| Compound | Symmetry | System | Theory | Remark | Result | experiment |
|---|---|---|---|---|---|---|
| monoclinic indium lutetium nitride InLu5N6 | No. 12 | same cell size and shape as LaLu5N6 | HSEsol | - | computed smallest direct gap 2.542 eV | - |
| tetragonal ordered MgTiIrIn0.5Al0.5 | No. 115 | -1% (001) biaxial strain | DFT (PBEsol) | - | computed electronic band gap 0.71 eV | - |
| hexagonal lanthanum fluoride LaF3 | No. 194 | +2% [0001] uniaxial strain | MACE-MPA-0 (machine-learned potential) | - | volume per atom 14.2 A^3/atom | unstrained LaF3 (P63/mmc): volume = 13.70 Å³/atom (diffraction) |
| cubic Ir-Au compound IrAu7 | No. 225 | - | SevenNet-l3i5 (machine-learned potential) | without LO-TO splitting | highest-frequency Γ mode without LO–TO splitting 132 cm⁻¹ | - |